HISS gives the (100) face of AlGeSc in P4/nmm, #129 (film thickness 7.7 Å) an E$_{vac}$ − E$_{F}$ of 3.9 eV.
LAK gives Sb incorporated on the S sublattice (SbS) (site 2 of 3) in Ag$_{3}$PS$_{4}$ (silver orthothiophosphate) in Pmn2$_{1}$, #31 (substituted fraction x = 1/16) a calculated largest gap near E$_{F}$ of 1.034 eV and a calculated gap between the highest occupied and lowest unoccupied levels of 0.000 eV. Measurements on undoped Ag3PS4 (Pmn21) find a band gap of 2.43 eV (powder, diffuse reflectance).
BLYP+D3(BJ) predicts that a 2D sheet of FI$_{2}$La in P6$_{3}$/mmc, #194 (1L) has an ionization potential of 6.1 eV.
PBEsol gives a neutral Ba vacancy (VBa) in BaGa$_{2}$Pt$_{2}$ in P4/nmm, #129 (30-atom simulation cell) a N(E) within ~0.4 eV of E$_{F}$ of 0.522 states/eV per atom.